DFT results

Formula  Method  Atomic volume [Å^3/atom]  observed
CuAl2-type Cr2B  HSE06  9.1  volume = 9.67 Å³/atom (diffraction)